DFT results

Fe3Se4 [Fd-3m] was studied in optB86b-vdW (remark: not the ground state), where its computed electronic band gap equals 0.00 eV. Measurements on Fe3Se4 (C2/m) find a band gap of 0 eV (metallic, no gap).